Computed values

TiGaTa2C4 (P2/m); PET-MAD-S 1.6 (machine-learned potential) (remark: without LO-TO splitting); top optical phonon: 757 cm⁻¹
AlGaCu (P4/nmm); r2SCAN meta-GGA; volume: 15.7 Å³ per atom
InLaS2 (R3m); vdW-DF2; energy of formation: -1.73 eV per atom
V2NbHfC4 (Pmm2); SOGGA11; volume: 10.7 Å³ per atom
GaAlTi10 (C2/m); r2SCAN meta-GGA; energy of formation: -0.19 eV per atom
MoGeSi (Fdd2); PET-OMAD-S (machine-learned potential); energy of formation: -0.34 eV per atom
Ir2HfSc2 (P-3m1), under uniaxial strain of +1.5% in the [11-20] direction; HSE12s; density of states within about 0.2 eV of the Fermi level: 0.550 states/eV per atom; energy relative to the unstrained cell: 1.887 meV/atom; uniaxial stress, positive in tension: 1.954 GPa
HfK2I6 (R-3); evGW0@r2SCAN; theoretical band gap: 4.40 eV
Mg2BN2I (C2/c); DFT (PBEsol); hole mass (harmonic mean over directions): 1.314 m_e; shear modulus (Hill average): 33.22 GPa; Young's modulus (Hill average): 85.92 GPa; Poisson's ratio (Hill average): 0.293; longitudinal speed of sound in a polycrystal: 5.577 km/s
CuNa4RbO2Se (P4/mmm); r2SCAN meta-GGA; static permittivity: 8.6
TiSi4C5 (I-4m2); r2SCAN meta-GGA; density: 3.361 g/cm³; mean distance to the nearest neighbour: 1.904 Å; lattice constant a: 3.120 Å; lattice constant c: 22.35 Å; mean distance from the Ti site to its 4 nearest neighbours: 2.017 Å
ilmenite-type LiTaO3 (R-3); DFT-LDA (remark: doubtful: it includes the strain energy of another functional's geometry); energy of formation: -3.00 eV per atom [experiment: LiTaO3 (rhombohedral, R3c): formation enthalpy -1416 kJ/mol, or -2.935 eV/atom (powder, 298 K, oxide melt solution calorimetry with thermochemical cycle)]